According to r2SCAN, WMoCo6 (space group P-6m2, #187) has an average DOS within approximately ±0.2 eV of the Fermi level of 0.606 states/eV per atom, a spin polarization near EF of 19.29 % and a largest single-site spin moment (m_max) of 0.841 μB.

At the PBEsol level, Ag3In2Sn (space group P4/mmm, #123) (under uniaxial strain of +0.75% in the [100] direction) shows a calculated band gap Eg of 0.0 eV.

According to PBE, germanium monotelluride (space group Pnma, #62) has a volume of 29 Å3/atom. As measured, GeTe (Fm-3m) has a volume of 26.81 Å³/atom (diffraction).

According to PBEsol, CoAg2Al (space group P3m1, #156) (ferromagnetic (0001) planes stacked antiferromagnetically) has an average DOS within approximately ±0.4 eV of the Fermi level of 0.679 states/eV per atom and a largest single-site spin moment (m_max) of 1.268 μB.